DFT results

Formula; Symmetry; Case; Theory; Remark; Result; experiment
Co₆MoSi₆; P6/mmm, No. 191; -; PET-OMat-S (machine-learned potential); -; volume 11.7 A^3/atom; -
c-Si; -; -; PET-OMat-S (machine-learned potential); -; "polycrystalline P-wave velocity 8.531 km/s; isotropic aggregate VS 5.116 km/s; Debye temperature from elastic constants 616.5 K"; longitudinal speed of sound 8.47 km/s, transverse speed of sound 5.5 km/s, Debye temperature 658 K (diamond, below 4 K)
4H-CdI₂; P6₃mc, No. 186; 2D sheet, layer count 2; PBE+D3(BJ); -; "mean nearest-neighbour distance 3.003 Å; out-of-plane distance between the outermost atoms 10.34 Å; mean layer spacing 6.864 Å"; -
CdCl₂; -; 2D sheet, with +0.8% equibiaxial strain applied in the sheet plane; HSEsol; -; E_vac − E_VBM 8.96 eV; -
GeSc2SeTe3; Imm2; neutral Se vacancy, 35-atom cell; HSE06; doubtful; "calculated largest gap near EF 0.624 eV; total magnetization of the cell 0.000 μB"; -
(001)-oriented rock salt AgCl surface; Fm-3m, No. 225; slab thickness = 21.8 Å; LDA; -; calculated energy gap 0.68 eV; bulk AgCl (Fm-3m): band gap 3.25 eV (indirect)
In₅GaAs₂PSb₃; Pm, No. 6; -; PET-MAD-S 1.6 (machine-learned potential); -; "shear modulus (VRH average) 24.41 GPa; Hill-averaged Young's modulus 63.12 GPa; maximum zone-centre vibrational frequency of the computational cell 295.3 cm⁻¹; alloy formation enthalpy from the Pm parent compounds In₅GaAs₃Sb₃ and In₅GaP₃Sb₃ -2.064 meV atom⁻¹"; -
CaCu₅; P6/mmm, No. 191; neutral copper vacancy (8-fold site), calculated in a cell of 36 atoms; PBE; -; "mean radial shift ⟨Δr⟩ of the defect's first neighbours (negative if inward) 0.007 Å; maximum change in position of a host atom 0.053 Å"; -
Al₂SeS; R3m, No. 160; 2D sheet, layer count 3; LDA; -; cleavage energy Ecl 0.13 J/m^2; -
TiSSe; P3m1; sheet, 1 layer; LDA; doubtful; work function Φ 5.73 eV; -
SiO₂; P6₂22, No. 180; -; PBEsol; -; formation energy per atom -2.87 eV per atom; SiO2 (P3121): formation enthalpy -910.9 kJ/mol (298 K, Kubaschewski thermochemical tables)
TlInPb₂I₆; Amm2, No. 38; -; r2SCAN; -; calculated energy gap 2.31 eV; -
VSnS4; P2/m; -; PBE+D3(BJ); -; formation energy per atom -0.64 eV per atom; -
(010)-oriented YScN₂ surface; C2/m, No. 12; slab thickness = 8.3 Å; PBEsol; -; E_vac − E_VBM 2.96 eV; -
KLiTaNbO₆; C2, No. 5; -; SevenNet-l3i5 (machine-learned potential); -; volume 14.4 A^3/atom; -
(11-20)-oriented PbCdSSe surface; R3m, No. 160; slab thickness = 4.1 Å; HSE06@PBE; -; calculated energy gap 2.69 eV; -
Ta₂WMoSi₈; Cmm2, No. 35; -; PET-OMat-S (machine-learned potential); -; K0 191 GPa; -
vacancy-ordered double perovskite Cs₂SnCl₆; Fm-3m, No. 225; strontium on the cesium site, site fraction 1/8; RPBE; doubtful: it includes the strain energy of another functional's geometry; substitution energy -0.68 eV; -
HfZrN₂; P-6m2, No. 187; vanadium on the zirconium site, site fraction 1/9; r2SCAN; -; mean density of states in a window of roughly ±0.4 eV centred on EF 0.274 states/eV per atom; -
(010)-oriented InAlPAs surface; Cc, No. 9; slab thickness = 8.2 Å; PBEsol; -; "mean nearest-neighbour distance 2.421 Å; distance between the top and bottom atomic planes of the slab 6.817 Å; separation of the closest pair of atoms 2.335 Å"; -
Sb₄Se₃Te₃; P2/m, No. 10; 2D sheet, layer count 2; LDA; -; E_vac − E_VBM 5.01 eV; -
B2NP; P3m1; (11-20) surface, 8.7 Å film; optB88-vdW; -; E_vac − E_VBM 4.99 eV; -
TiO2-II; Pbcn; (010) surface, 8.4 Å film; HSE06; -; E_vac − E_VBM 8.14 eV; TiO2 (anatase, I41/amd): ionisation energy 7.3 eV (valence band maximum relative to vacuum)
InGaTe₂; I222, No. 23; -; PBEsol; -; formation energy per atom -0.22 eV per atom; -
rock-salt ZrN; Fm-3m; (001) surface, 6.8 Å film; PBE+rVV10L; -; work function Φ 2.29 eV; ZrN (Fm-3m): work function 3.9 eV
(0001)-oriented Te surface; P3₁21, No. 152; slab thickness = 10.0 Å; PW91+SOC; doubtful: it includes the strain energy of another functional's geometry; surface energy 0.31 J/m^2; -
Zr₂OsCu; P4/mmm, No. 123; -; PBE; -; softest optical mode frequency at q = 0 (negative if unstable) 116.6 cm⁻¹; -
(010)-oriented C54 TiGe₂ surface; -; slab thickness = 10.8 Å; r2SCAN; doubtful: it includes the strain energy of another functional's geometry; surface energy 1.34 J/m^2; -
VSi₂; -; (001)-oriented film, thickness ≈ 10 Å, Nb substituted for the outermost V; rVV10; -; mean density of states in a window of roughly ±0.2 eV centred on EF 0.642 states/eV per atom; -
GaS; -; neutral sulfur vacancy in a sheet, Ga-rich environment, 36 atoms per supercell; vdW-DF2; doubtful: it includes the strain energy of another functional's geometry; formation energy E_f 1.01 eV; -
HfZr₂Se₆; R-3, No. 148; 2D sheet, 1 monolayer; HSE06@PBE; -; electron affinity χ 4.64 eV; -
Sn₂PtS₄Se₂; -; phosphorus on the selenium site in a sheet, site fraction 1/6; HSE06; -; E_vac − E_VBM 6.57 eV; -